Computed values

r2SCAN+rVV10 predicts that a (112̄)-oriented surface of In₅Sn₂Bi₅ (space group #12) has a work function of 4.10 eV.

r2SCAN+rVV10 gives alpha-rhombohedral B a net magnetic moment of 0.00 μB/atom.

r2SCAN meta-GGA gives CaNi₃₁ (space group #139) a shear modulus of 87 GPa and a Young's modulus of 228 GPa.

r2SCAN meta-GGA gives the (0001) surface of Pd12PtCu6 (space group R-3) (remark: on (0001), O next to Cu and Pd, H to Pd) a barrier to splitting adsorbed H2O in r2SCAN of 0.97 eV, a barrier to splitting gaseous H2O in r2SCAN of 0.51 eV and a transition-state energy for splitting H2O in r2SCAN of 0.512 eV.

GW (G₀W₀@r2SCAN) predicts that K₂Mg₂Si₂O₇ (space group #162) has a theoretical band gap of 8.65 eV.

RPBE predicts that a (210)-oriented surface of NbNiGe (space group #62) has an adsorption energy of OH by RPBE of -0.90 eV, an adsorption energy of Cl by RPBE of -1.32 eV and an adsorption energy of Cl less that of OH by RPBE of -0.422 eV.

r2SCAN meta-GGA predicts that Nb3VC4 (space group Cmmm) has a net magnetic moment of 0.00 μB/atom.

r2SCAN+rVV10 predicts that GaSiO₃ (space group #162) has a density-of-states mass of the electrons of 0.43 mₑ, a density-of-states mass of the holes of 0.89 mₑ, an electrons' least distance to the next band, among the states near their edge of 1.83 eV, an electron mass in the lightest direction of 0.34 mₑ, an electron mass in the heaviest direction of 0.50 mₑ and a distance from the electrons' edge to the other spin's of 0.00 eV.

HSE06 hybrid DFT predicts that Rb₂AgBiF₆ (space group #225) has a theoretical least direct gap of 4.89 eV.

r2SCAN+rVV10 predicts that NiSn₁₅Te₁₆ (space group #160) has a theoretical band gap of 0.00 eV.

r2SCAN meta-GGA gives Nb4C2P (space group Cmcm) a shear modulus of 88 GPa and a Young's modulus of 237 GPa.

r2SCAN meta-GGA predicts that a (001)-oriented surface of Ba₄Y₂Cu₆NiO₁₅ (space group #38) has an adsorption energy of H by r2SCAN of -1.44 eV, an adsorption energy of S by r2SCAN of -0.46 eV and an adsorption energy of H less that of S by r2SCAN of -0.98 eV.

r2SCAN meta-GGA gives Sr₂CoO₄ (space group #139) a bulk modulus of 130 GPa.

RPA on RPBE's orbitals, for r2SCAN's lowest face gives LiThCu₄ (space group #216) a surface energy by the RPA of 1.40 J/m².

r2SCAN meta-GGA gives LaIrAs (space group #109) a density of 10.14 g/cm³, an energy above competing phases of 56 meV/atom, a cohesive energy of 5.81 eV/atom and a states at Fermi level of 0.52 per eV per atom.

r2SCAN meta-GGA predicts that Y₃Ni₁₃B₂ (space group #191) has a bulk modulus of 170 GPa.

r2SCAN meta-GGA predicts that YPaO4 (space group I41/amd) has a shear modulus of 88.1 GPa and a Young's modulus of 232 GPa.

r2SCAN+rVV10 predicts that a (011̄2)-oriented surface of Pd₄Zn (space group #166) has a work function of 4.95 eV.

r2SCAN meta-GGA gives a (101)-oriented surface of La₃ZnO (space group #74) (remark: on the LaZn side of (101)) a barrier to splitting gaseous N2 in r2SCAN of 0.00 eV.

the study of a defect (r2SCAN, against HSE06's band edges, with one trapped carrier's self-interaction removed) gives substitutional In on the Ti site in Ti₂Sn₃O₁₀ (space group #35) a defect's formation energy in mid-gap, under the growth that favours it of 0.56 eV.

HSE06 hybrid DFT predicts that Ca₅Ga₆O₁₄ (space group #36) has a volume of 13.7 Å³/atom.

r2SCAN+rVV10 predicts that ScGeTe₃ (space group #11) has a formation energy of -0.67 eV/atom.

r2SCANh gives Ca₇MgNb₁₆O₃₂ (space group #8) a theoretical band gap of 2.03 eV.

r2SCAN+rVV10 predicts that In36OsTe18Se17 (space group P3m1) has a net magnetic moment of 0.01 μB/atom.

r2SCAN meta-GGA gives Zn2SiSe4 (space group I-42m) a volume of 24.0 Å³/atom.

r2SCAN meta-GGA gives Sc₁₇VB₃₆ (space group #166) (remark: the magnetic order is undecided) a net magnetic moment of 0.01 μB/atom.

a hybrid's calculation of manganese's light (HSE06 ΔSCF on r2SCAN+U's structure, scaled to measurement) gives calcioaravaipaite (Ca₂PbAlF₉) an energy of Mn²⁺'s emission of 2.431 eV.

r2SCAN+rVV10 predicts that Ca₄Cd₃Pb (space group #229) has a shear modulus of 29 GPa and a Young's modulus of 70 GPa.

r2SCAN meta-GGA predicts that BaBe(PO4)F (space group Cc) has a formation energy of -3.18 eV/atom.

the study of doping limits (r2SCAN, against HSE06's band edges) gives CaMg2N2 (space group P-3m1) a p-type doping limit above the valence-band top of 0.20 eV, a n-type doping limit below the conduction-band bottom of 0.33 eV and a lower doping limit of 0.20 eV.

r2SCAN meta-GGA predicts that the (20-1) surface of La2IrGe2 (space group C2/m) has a work function of 2.27 eV.

r2SCAN meta-GGA gives the (021) surface of GdZn3 (space group Pnma) a surface energy of 1.28 J/m2.